HfGe3O8 [I4/mmm] / r²SCAN / cell volume per atom: 9 Å³/atom
FeCoNiAl [P4mm], +1.5% shear strain between [100] and [001] / EAM (force field) / E(ε) − E(0): 0.769 meV atom⁻¹ / shear stress τ: 1.332 GPa
GdN [Fm-3m], -0.5% biaxial strain in the (110) plane / PBE / cell volume per atom: 15 Å³/atom [experiment: unstrained GdN (Fm-3m): volume = 15.62 Å³/atom (diffraction)]
Ag2Pb [#225] / PET-MAD-S 1.6 (machine-learned potential) (remark: without LO-TO splitting) / top zone-centre optical mode: 118 1/cm
In2AsN [#115], -1% isotropic strain within the (001) plane / PBEsol / average Fermi velocity: 3.072 10⁵ m/s / E(ε) − E(0): 1.241 meV atom⁻¹ / mean in-plane stress (negative in compression): -0.894 GPa
orthorhombic perovskite barium titanate, under uniaxial strain of +1.5% in the [010] direction / rigid-ion Morse (force field) (remark: doubtful) / cell volume per atom: 13 Å³/atom [experiment: unstrained BaTiO3 (Amm2): volume = 12.87 Å³/atom (diffraction)]
TiWN [#156] / revTPSS / calculated bandgap: 0.0 eV
α-lithium oxide / GLLB-SC / hole effective mass (harmonic mean over directions): 2.425 m₀
bismuth scandate [#221] / MACE-MPA-0 (machine-learned potential) / E − E(R3c): 334.7 meV atom⁻¹
wurtzite SiGe [P63mc] / LDA / calculated minimum direct band gap: 0.414 eV
Sr2SbH [#123] / SevenNet-l3i5 (machine-learned potential) / formation energy: -0.9 eV atom⁻¹
ScYN2 [#123] / LDA / min. optical phonon freq. at Γ (imag. as negative): -143.4 1/cm
In5GaN6 [#156] / PBEsol / cell volume per atom: 15 Å³/atom
PbSi3C4 [#156] / MACE-MPA-0 (machine-learned potential) / Hill shear modulus: 97.76 GPa / VRH Young's modulus: 249.6 GPa / elastic modulus C11: 333.3 GPa / elastic modulus C12: 106.2 GPa / elastic modulus C13: 107.7 GPa / elastic modulus C33: 369.4 GPa
PtAuGe2 [Pnnm], on the lattice of PtCuGe2 / PBE / near-Fermi-level density of states (DOS, window half-width ≈ 0.2 eV): 0.387 states/eV per atom
Ni3SO6 [#146] / PET-OMat-S (machine-learned potential) / Hill shear modulus: 81.15 GPa / VRH Young's modulus: 207.8 GPa / elastic modulus C11: 312.8 GPa / elastic modulus C12: 127.0 GPa / elastic modulus C13: 77.71 GPa / elastic modulus C33: 247.9 GPa
SnGeSb2Te5 [#1], ordered, space group P1, 56% unlike pairs / PBE (remark: doubtful: it includes the strain energy of another functional's geometry) / E − E(Cm ordering): -1.926 meV atom⁻¹
Al4Se3S [#156] / LDA (remark: doubtful: it includes the strain energy of another functional's geometry) / formation energy: -0.7 eV atom⁻¹
W5Mo2N7 [P-6m2] / r²SCAN+rVV10 / calculated bandgap: 0.0 eV
InLiO [#123] / PBEsol / ρ: 5.771 g/cm^3 / avg. NN distance rNN: 2.149 angstrom / lattice parameter along the a axis: 2.982 angstrom / lattice parameter c: 4.459 angstrom / mean distance between the lithium site and the 2 closest atoms: 2.108 angstrom
Ni2AgSn [#225], in the unit cell of Ni2MnSn / PBE / near-Fermi-level density of states (DOS, window half-width ≈ 0.2 eV): 0.530 states/eV per atom / average Fermi velocity: 6.546 10⁵ m/s / maximum atom-resolved spin moment: 0.000 Bohr magnetons / ħω_p (directional average): 6.759 eV / directionally averaged resistivity–mean free path product: 7.377 10⁻¹⁶ Ω m²
Cu2TlSe2 [I4/mmm] / SevenNet-0 (machine-learned potential) / cell volume per atom: 21 Å³/atom
cubic strontium titanate, +3% isotropic strain within the (001) plane / PBE / calculated minimum direct band gap: 2.116 eV [experiment: unstrained SrTiO3 (perovskite, Pm-3m): smallest direct gap = 3.75 eV (ellipsometry)]
Ti4Al2CN [#164], +0.75% isotropic strain within the (0001) plane / PBEsol / near-Fermi-level density of states (DOS, window half-width ≈ 0.2 eV): 0.436 states/eV per atom / E(ε) − E(0): 1.416 meV atom⁻¹ / mean in-plane stress (negative in compression): 2.301 GPa
HfTiI8 [#3], under uniaxial strain of +1% in the [010] direction / PET-OMat-S+D3(BJ) (machine-learned potential) / cell volume per atom: 38 Å³/atom
HfTi3O8 [#12], +3.6% isotropic strain within the (001) plane / GFN1-xTB (tight binding) / cell volume per atom: 10 Å³/atom
B2 cobalt aluminide [#221], -2% isotropic strain within the (001) plane / PBE / ρ: 6.275 g/cm^3 / avg. NN distance rNN: 2.454 angstrom / smallest first-neighbour distance of cobalt: 2.454 angstrom / distance from Co to its farthest first-shell neighbor: 2.454 angstrom / lattice strain Δd/d0 of the (001) planes: 2.154 % [experiment: unstrained CoAl (cubic, Pm-3m): density = 6.04 g/cm³ (theoretical density)]
Fe3Co2Ni [#123], -2.4% isotropic strain within the (001) plane / r²SCAN / near-Fermi-level density of states (DOS, window half-width ≈ 0.2 eV): 0.826 states/eV per atom / spin polarisation of the electronic states near the Fermi level: -66.18 % / maximum atom-resolved spin moment: 3.017 Bohr magnetons
Chevrel-phase LiMo6Se8 [#148] / GFN1-xTB (tight binding) / cell volume per atom: 21 Å³/atom
Mg3S2Se [#156] / PW91 (remark: doubtful: it includes the strain energy of another functional's geometry) / formation energy: -1.4 eV atom⁻¹
zinc silicon nitride [#160] / HSE06 / calculated bandgap: 1.8 eV
Ni9Al2Ge [#164] / PBE (remark: doubtful) / near-Fermi-level density of states (DOS, window half-width ≈ 0.4 eV): 0.787 states/eV per atom / spin polarisation of the electronic states near the Fermi level: -20.44 %